Calculated properties

crystal & space group & functional & remark & result & expt. \\
\hline
spinel CoCr2O4 & Fd-3m & BEEF-vdW & - & a-axis lattice constant 8.417 Å & a = 8.33 Å (spinel, powder, formed by hydrogen reduction of Co-rich spinel, X-ray diffraction) \\
GdNO5H2 & P21, No. 4 & revPBE+D3 & - & a-axis lattice constant 6.353 Å; lattice constant b 3.758 Å; c-axis length 7.755 Å; β angle 96.59 ° & - \\
CsCl-type IrZr & - & RPBE & - & a-axis lattice constant 3.324 Å & a = 3.318 Å (B2) \\
beta-alumina (Al11NaO17) & - & BLYP & - & a-axis lattice constant 5.682 Å; c-axis length 22.914 Å & a = 5.602, c = 22.626 Å (diaoyudaoite, single crystal) \\
MgSrF4 & P21, No. 4 & HSE06 hybrid DFT & - & a-axis lattice constant 7.564 Å; lattice constant b 16.921 Å; c-axis length 7.820 Å; β angle 104.89 ° & - \\
GaYBa2Te5 & Cmc21, No. 36 & HSE06 hybrid DFT & - & a-axis lattice constant 4.463 Å; lattice constant b 20.365 Å; c-axis length 14.291 Å & a = 4.441, b = 20.035, c = 14.053 Å (153 K, diffraction, on the paper's own axes) \\
calcite-type VBO3 & R-3c, No. 167 & revPBE & - & a-axis lattice constant 4.662 Å; c-axis length 14.824 Å & a = 4.573, c = 14.32 Å (diffraction) \\
Ruddlesden-Popper ZrBa2S4 & - & PBE0 & - & a-axis lattice constant 4.971 Å; c-axis length 15.750 Å & a = 4.854, c = 15.911 Å (single crystal, 100 K, single-crystal X-ray diffraction) \\
SbSBr & Pnma, No. 62 & revPBE & it relaxed far from the starting structure & a-axis lattice constant 10.740 Å; lattice constant b 4.074 Å; c-axis length 12.089 Å & a = 8.178, b = 3.934, c = 9.7 Å (diffraction, on the paper's own axes) \\
LiEuPSe4 & Ama2 & GGA-PBEsol & - & a-axis lattice constant 9.642 Å; lattice constant b 9.727 Å; c-axis length 7.216 Å & a = 10.559, b = 10.415, c = 6.492 Å (crystal structure refinement, on the paper's own axes) \\
tetragonal TlSe & I4/mcm, No. 140 & SCAN & - & a-axis lattice constant 8.106 Å; c-axis length 7.049 Å & a = 8.02, c = 7 Å \\
defect chalcopyrite Ga2HgSe4 & - & LAK & - & a-axis lattice constant 5.907 Å; c-axis length 11.026 Å & a = 5.715, c = 10.78 Å (defect chalcopyrite, 298 K) \\
tetragonal Pb2CsBr5 & I4/mcm, No. 140 & r2SCAN meta-GGA & - & a-axis lattice constant 8.529 Å; c-axis length 15.548 Å & a = 8.493, c = 15.179 Å (layered tetragonal, single crystal, 300 K, single-crystal XRD) \\
CsLu7S11 & Cmce & r2SCAN+rVV10 & - & a-axis lattice constant 15.157 Å; lattice constant b 13.294 Å; c-axis length 18.701 Å & a = 15.228, b = 13.357, c = 18.777 Å (293 K, diffraction, on the paper's own axes) \\
γ′-Fe4N & Pm-3m, No. 221 & r2SCAN meta-GGA & - & a-axis lattice constant 3.794 Å & a = 3.795 Å (antiperovskite, bulk) \\
aragonite (CaCO3) & - & PBE0 & - & a-axis lattice constant 5.760 Å; lattice constant b 4.962 Å; c-axis length 7.967 Å & a = 5.743, b = 4.962, c = 7.969 Å (diffraction, on the paper's own axes) \\
Zn2MoO7Te & P21, No. 4 & revTPSS & - & a-axis lattice constant 5.196 Å; lattice constant b 8.519 Å; c-axis length 7.262 Å; β angle 99.91 ° & - \\
phenacite-type Ge3N4 & - & GGA-PBE & - & a-axis lattice constant 8.130 Å; c-axis length 3.114 Å & a = 8.038, c = 3.074 Å (β) \\
hexagonal FeGe & P6/mmm, No. 191 & r2SCANh & - & a-axis lattice constant 5.032 Å; c-axis length 4.180 Å & a = 4.993, c = 4.053 Å (B35 (CoSn-type) kagome, single crystal, 270 K, synchrotron single-crystal XRD) \\
Mo2S3 & P21/m, No. 11 & AM05 & - & a-axis lattice constant 6.066 Å; lattice constant b 3.151 Å; c-axis length 8.535 Å; β angle 102.76 ° & - \\
tetragonal LaC2 & I4/mmm & B3LYP & - & a-axis lattice constant 4.009 Å; c-axis length 6.589 Å & a = 3.934, c = 6.572 Å (CaC2 type, 297 K, neutron diffraction) \\
AlHfAu2 & Fm-3m, No. 225 & r2SCAN+D3 & - & a-axis lattice constant 6.541 Å & a = 6.55 Å (Cu2AlMn type, from two-phase alloy of this nominal composition, X-ray powder diffraction) \\
claudetite (As2O3) & P21/c, No. 14 & SCAN & - & a-axis lattice constant 4.554 Å; lattice constant b 13.077 Å; c-axis length 6.774 Å; β angle 127.42 ° & a = 4.546, b = 13.001 Å (X-ray diffraction, on the paper's own axes) \\
alpha-Sr3P2O8 & - & MS2 & - & a-axis lattice constant 5.380 Å; c-axis length 19.832 Å & a = 5.388, c = 19.786 Å (palmierite) \\
marcasite-type RuP2 & - & revPBE+D3 & - & a-axis lattice constant 5.080 Å; lattice constant b 5.840 Å; c-axis length 2.834 Å & a = 5.117, b = 5.891, c = 2.871 Å (diffraction, on the paper's own axes) \\
Nb2CAs MAX phase & P63/mmc & optB88-vdW & - & a-axis lattice constant 3.347 Å; c-axis length 11.965 Å & a = 3.322, c = 11.911 Å (293 K, powder XRD) \\
CrPdO2 & R-3m, No. 166 & vdW-DF3-opt2 & - & a-axis lattice constant 2.887 Å; c-axis length 18.316 Å & a = 2.923, c = 18.093 Å (delafossite, 300 K, hexagonal setting, synchrotron X-ray powder diffraction) \\
CuP2 & P21/c, No. 14 & r2SCAN meta-GGA & - & a-axis lattice constant 5.764 Å; lattice constant b 4.792 Å; c-axis length 7.505 Å; β angle 112.48 ° & a = 5.8, b = 4.806, c = 7.526 Å (X-ray diffraction, on the paper's own axes) \\
AuGa2 & Fm-3m & HSEsol & - & a-axis lattice constant 6.046 Å & a = 6.07 Å (fluorite type (C1)) \\
InNaTe2 & I4/mcm, No. 140 & vdW-DF3-opt2 & - & a-axis lattice constant 8.260 Å; c-axis length 7.187 Å & a = 8.33 Å \\
MgBa3Sb2O9 & P63/mmc, No. 194 & HSEsol & - & a-axis lattice constant 5.794 Å; c-axis length 14.317 Å & a = 5.844, c = 14.409 Å (diffraction) \\
chalcopyrite GaAgTe2 & - & rVV10 & - & a-axis lattice constant 6.446 Å; c-axis length 12.359 Å & a = 6.301, c = 11.96 Å (chalcopyrite, 298 K) \\